At the DFT-PBEsol level, cubic Ti₃Fe₅ in Im3̄m, No. 229 ((001) in-plane biaxial strain of -3%, no out-of-plane cell relaxation) shows a density of states within about 0.2 eV of the Fermi energy of 0.620 states/eV per atom, a spin polarization near E_F of 46.30 %, a maximum local spin moment of 2.292 μB and a mean in-plane stress σ_∥ (positive = tensile) of -17.04 GPa. According to MACE-MPA-0+D3(BJ) (machine-learned potential), Hg6S2SeTe3 in Cm (+2% biaxial strain in the (001) plane, other dimensions held) has an elastic strain energy of 6.802 meV/atom and a mean in-plane stress σ_∥ (positive = tensile) of 1.686 GPa. At the DFT-r2SCAN level, tetragonal Na₂Zn₂SiSe in P4mm, No. 99 shows an electron band mass of 0.14 m_e. According to DFT-PBEsol, CuPt-ordered Ga2AsSb in R3m has a V/N of 25.6 Å^3/atom. When InAs0.5Sb0.5 (alloy, zinc blende, F-43m) is measured, the band gap is 0.11 eV (film, 5 K, magneto-infrared transmission). According to HSE06+D3(BJ), trigonal ordered InAs₀.₅Sb₀.₅ in P3m1, No. 156 has a theoretical band-gap energy of 0.00 eV. According to DFT (LDA), rhombohedral AuCuSn₂ in R3̄, No. 148 (biaxially strained by +2% in the (0001) plane) has a cell parameter a of 7.409 Å, a c of 15.47 Å, a density of 10.12 g/cm3, an average nearest-neighbour interatomic distance of 2.592 Å, a d_min(Sn–first shell) of 2.642 Å and a maximum first-shell Sn–neighbour separation r_max of 2.923 Å. According to DFT-PBEsol, orthorhombic Pd₂Au in Cmcm, No. 63 has a density of states within about 0.2 eV of the Fermi energy of 1.250 states/eV per atom. According to DFT-PBEsol, antifluorite Li₂Te has a static k value of 8.3. At the MACE-MPA-0 (machine-learned potential) level, hexagonal VMo₂CrN₄ in P6̄m2, No. 187 shows a G_VRH of 183.3 GPa, a VRH Young's modulus of 474.1 GPa, an elastic stiffness constant C11 of 623.7 GPa, an elastic stiffness constant C12 of 270.8 GPa, an elastic stiffness constant C13 of 229.6 GPa and an elastic stiffness constant C33 of 728.0 GPa. At the DFT-PBEsol level, monoclinic La₃NaAu₂O₆ in C2/m, No. 12 shows a density of 6.720 g/cm3, an average nearest-neighbour interatomic distance of 2.123 Å, a cell parameter a of 6.564 Å, a unit-cell edge length b of 11.36 Å, a c of 6.556 Å and a conventional-cell β of 110.0 °. According to DFT-r2SCAN, rhombohedral La₂ScFeO₆ in R3̄, No. 148 (at 10 gigapascals) (remark: doubtful: the run may have ended in a false, metastable or unconverged electronic or spin state) has a cell parameter a of 5.518 Å, a c of 13.12 Å, a density of 6.832 g/cm3, an average nearest-neighbour interatomic distance of 2.012 Å, a d_min(La–first shell) of 2.403 Å and a maximum first-shell La–neighbour separation r_max of 2.770 Å. In experiments on Sc2Te3 (Fddd), the volume is 29.41 Å³/atom (298 K, diffraction). According to PBE+D3(BJ), rhombohedral Sc₂Te₃ in R3̄m, No. 166 has a V/N of 28.4 Å^3/atom. At the DFT-HSE06 level, a 2D sheet of ordered ZrS₁.₅Se₀.₅ shows a CBM depth below vacuum of 5.51 eV. At the DFT-PBEsol level, Sr2HfGeO6 in Fm-3m shows a density of 7.095 g/cm3, an average nearest-neighbour interatomic distance of 2.089 Å, a cell parameter a of 7.879 Å and an avg. NN distance at the Hf site (6 neighbors) of 2.043 Å. At the DFT-r2SCAN level, a 2D sheet of Si₃C₅ (strained -0.8% along both in-plane axes) shows a theoretical smallest direct gap of 1.268 eV. At the DFT-PBEsol level, orthorhombic MnFeNi in Imm2, No. 44 (biaxially strained by -1.2% in the (001) plane) (remark: doubtful) shows a cell parameter a of 2.382 Å, a unit-cell edge length b of 3.420 Å, a c of 7.339 Å, a density of 9.413 g/cm3, an average nearest-neighbour interatomic distance of 2.382 Å and a d_min(Mn–first shell) of 2.382 Å. At the DFT-PBEsol level, Ga in Cmce (+3.6% biaxial strain in the (100) plane, other dimensions held) shows a density of states within about 0.2 eV of the Fermi energy of 0.225 states/eV per atom, an elastic strain energy of 20.33 meV/atom and a mean in-plane stress σ_∥ (positive = tensile) of 4.096 GPa. At the HSE06@PBE level, Cd5ZnSSe5 in Pm (+3.6% uniaxial strain along [010]) shows a theoretical smallest direct gap of 1.256 eV. At the revPBE level, rhombohedral Ti₃V₂CN₄ in R3̄m, No. 166 shows a density of states within about 0.2 eV of the Fermi energy of 0.483 states/eV per atom. At the DFT-PBE level, a 2D sheet of ordered Mo₀.₂₅W₀.₇₅Se₁.₅Te₀.₅ (uniaxial strain ε_yy = +1%, y in-plane and ⊥ shortest lattice vector) (remark: doubtful) shows an ionization energy of 4.79 eV. According to revPBE, dhcp Al in P6₃/mmc, No. 194 (biaxially strained by +2% in the (0001) plane) has a density of states within about 0.2 eV of the Fermi energy of 0.427 states/eV per atom and a mean Fermi velocity ⟨v_F⟩ of 12.73 10⁵ m/s. According to DFT-r2SCAN, monoclinic CaVAsO₆ in Cm, No. 8 (remark: doubtful) has a hole effective mass (harmonic mean over directions) of 6.451 m_e. According to DFT-PBEsol, orthorhombic RbV₂O₅ in Pmmn, No. 59 has a G_VRH of 26.30 GPa, a VRH Young's modulus of 65.65 GPa, a maximum local spin moment of 0.359 μB, a VRH Poisson's ratio of 0.248, a longitudinal sound velocity v_l (polycrystalline) of 4.663 km s⁻¹ and a polycrystalline shear wave velocity of 2.699 km s⁻¹. At the DFT-PBE level, tetragonal Ba₃Zr₂O₇ in I4/mmm, No. 139 shows a density of 5.956 g/cm3, an average nearest-neighbour interatomic distance of 2.278 Å, a cell parameter a of 4.231 Å, a c of 22.00 Å and an average Ba-site bond length (first coordination sphere) of 2.947 Å. According to PET-MAD-S 1.6 (machine-learned potential), tetragonal Ba₂CaCl₆ in I4/mmm, No. 139 has a V/N of 29.8 Å^3/atom. Measurements on CuF2 (P21/c) find a volume of 11.45 Å³/atom (diffraction). At the DFT-PBEsol level, rutile CuF₂ in P4₂/mnm, No. 136 shows a V/N of 11.3 Å^3/atom. According to DFT-PBEsol, tetragonal Bi₂O₂Se in I4/mmm, No. 139 (-4.5% [001] uniaxial strain, lateral dimensions fixed) has a minimum optical phonon frequency ω_min at the Γ point (imaginary modes negative) of 72.84 1/cm. At the DFT-PBEsol level, cubic As₂Sn₂O₇ in Fd3̄m, No. 227 shows a V/N of 12.2 Å^3/atom. According to DFT-PBE, hexagonal ScCo₃P₂ in P6/mmm, No. 191 has a net spin moment of 0.03 μB per atom. At the SevenNet-l3i5 (machine-learned potential) level, cubic Ta₆FeNi in Pm3̄, No. 200 (remark: without LO-TO splitting) shows a highest-frequency Γ mode without LO–TO splitting of 226 1/cm. At the DFT (LDA) level, TaNbW2S8 in Pmm2 (+4.5% biaxial strain in the (010) plane) shows a theoretical band-gap energy of 0.00 eV. At the DFT-PBE level, orthorhombic SnMoO₄ in Cmmm, No. 65 (biaxially strained by +0.5% in the (001) plane) shows a V/N of 12.3 Å^3/atom.